Calculated properties

According to DFT-HSE06, half-Heusler LiZnAs has a computed min. direct gap of 1.52 eV, a calculated density of 4.68 g/cm3 and a decomposition energy (negative if stable) of -118 meV atom⁻¹. In experiments on LiZnAs (F-43m), the band gap is 1.51 eV (300 K, optical absorption edge) and the density is 4.58 g/cm³ (zincblende).
At the DFT-HSE06 level, ZnGa2ZrN4 (R3m, rhombohedral) shows a computed min. direct gap of 3.22 eV.